Calculated properties

compound & symmetry & expt. & method & volume [A^3/atom] \\
\hline
LaAgSb$_2$ & P4/nmm, #129 & - & HSE06+D3 & 24.8 \\
zinc-blende AlAs & F-43m & volume = 22.67 Å³/atom (diffraction) & PBEsol, at 300 K with vibrations, on the crystal relaxed again in that & 23.0 \\